DFT results

Compound	Symmetry	Method	Remark	Result	lab value
TlAsS2	P21/c	PBEsol	-	unit cell dimension a 6.046 Å; unit-cell parameter b 11.251 Å; c lattice constant 12.129 Å; angle between the a and c axes 104.64 °	-
Cu3PS4	Pmn21	vdW-DF2	-	unit cell dimension a 7.541 Å; unit-cell parameter b 6.562 Å; c lattice constant 6.287 Å	a = 7.282, b = 6.339, c = 6.075 Å (diffraction, on the paper's own axes)
X2-Y2SiO5	-	r²SCAN+D4	-	unit cell dimension a 14.404 Å; unit-cell parameter b 6.711 Å; c lattice constant 10.389 Å; angle between the a and c axes 122.21 °	a = 14.406, b = 6.728, c = 10.421 Å (diffraction, on the paper's own axes)
InP	-	rev-vdW-DF2	-	unit cell dimension a 5.926 Å	a = 5.869 Å (zincblende, table headed low temperature)
CaGeO3 perovskite	Pnma	optB88-vdW	-	unit cell dimension a 5.351 Å; unit-cell parameter b 7.512 Å; c lattice constant 5.303 Å	a = 5.27 Å (single crystal, 295 K, single-crystal XRD, on the paper's own axes)
BaEu2ZnO5	Pnma	HSE06	-	unit cell dimension a 12.499 Å; unit-cell parameter b 5.770 Å; c lattice constant 7.194 Å	a = 7.179, b = 12.536, c = 5.791 Å (orthorhombic green phase (BaY2CuO5 type), (Pbnm setting, x-ray powder Rietveld refinement, on the paper's own axes)
CrC6O6	Pnma	rev-vdW-DF2	-	unit cell dimension a 11.542 Å; unit-cell parameter b 10.935 Å; c lattice constant 6.215 Å	a = 11.769, b = 11.092, c = 6.332 Å (diffraction, on the paper's own axes)
KPb2Cl5	P21/c	PBE	it relaxed far from the starting structure	unit cell dimension a 8.956 Å; unit-cell parameter b 8.219 Å; c lattice constant 12.744 Å; angle between the a and c axes 90.36 °	-